Benchmark for AlH5C6OCl2 (P-1)

Volume
- calculated, r²SCAN+rVV10: 12.57 Å³/atom
- lab: 12.94 Å³/atom (120 K, diffraction)